{"compound": "rhombohedral S₂Sb₂Se", "space_group": "R3m", "system": "arsenic atom occupying a selenium lattice site, 1 in every 7 substituted", "method": "HSE06+D3(BJ)", "calculated largest spacing between adjacent energy levels near the Fermi level [eV]": 0.584, "calculated gap between the highest occupied and lowest unoccupied levels [eV]": 0.000, "expt.": "S2Sb2Se (alloy, Pnma): band gap 1.42 eV (film, optical transmission)"}
{"compound": "tetragonal PtSe", "space_group": "P4₂/m", "system": "neutral vacancy on the platinum sublattice (site 2 of 3), periodic cell with 32 atoms", "method": "HSE06 hybrid DFT", "calculated largest spacing between adjacent energy levels near the Fermi level [eV]": 0.710, "calculated gap between the highest occupied and lowest unoccupied levels [eV]": 0.000}
{"compound": "monoclinic Li₂Ti₆O₁₃ (lithium hexatitanate)", "space_group": "C2/m", "method": "HSE06 hybrid DFT", "calculated largest spacing between adjacent energy levels near the Fermi level [eV]": 4.689, "calculated gap between the highest occupied and lowest unoccupied levels [eV]": 4.689, "expt.": "band gap 3.52 eV (powder)"}
{"compound": "orthorhombic BaZnOS (barium zinc oxysulfide)", "space_group": "Pca2₁", "system": "neutral vacancy on the barium sublattice, periodic cell with 32 atoms", "method": "DD-r²SCANH", "calculated largest spacing between adjacent energy levels near the Fermi level [eV]": 1.700, "total spin magnetic moment of the cell [μ_B]": 2, "largest atomic spin magnetic moment [μ_B]": 0.447, "expt.": "undoped BaZnOS (orthorhombic): band gap 3.9 eV"}